1. rhombohedral Al₄C₃ in R-3m, no. 166, no spin: r2SCAN meta-GGA formation energy -0.2 eV/atom; vs experiment: Al4C3 (R-3m): formation enthalpy -207 kJ/mol (at 298 K, by solution calorimetry)
2. AlRh₄₈W₂₃ in Pm, no. 6, no spin: r2SCAN meta-GGA formation energy -0.3 eV/atom
3. Cu₂GeS₂Te in Cc, no. 9: r2SCAN meta-GGA formation energy -0.3 eV/atom
4. Re₂Si in I4/mmm, no. 139: r2SCAN meta-GGA formation energy -0.2 eV/atom
5. FeLa₆Sn₂ in P-62m, no. 189: r2SCAN meta-GGA formation energy -0.5 eV/atom
6. InScTe₃ in R3m, no. 160: r2SCAN meta-GGA formation energy -0.9 eV/atom
7. C₂Ho₂Mo in P4₂/mnm, no. 136: r2SCAN meta-GGA formation energy -0.5 eV/atom
8. N-phase NaNbO₃: r2SCAN meta-GGA formation energy -2.8 eV/atom; vs experiment: NaNbO3 (orthorhombic perovskite, Pbcm): formation enthalpy -1299 kJ/mol (powder, 298 K, oxide melt solution calorimetry with thermochemical cycle)
9. GeLiSbSe₃ in P1, no. 1: r²SCAN+rVV10 formation energy -0.5 eV/atom
10. TiO2-II in Pbcn: r²SCAN+rVV10 formation energy -3.4 eV/atom; vs experiment: TiO2 (phase not stated): formation enthalpy -939.7 kJ/mol (298.15 K)
11. chalcopyrite GeP₂Zn: r²SCANh formation energy -0.3 eV/atom; vs experiment: formation enthalpy -96.7 kJ/mol
12. HfNdO₆Sb in P312, no. 149: r2SCAN meta-GGA formation energy -2.9 eV/atom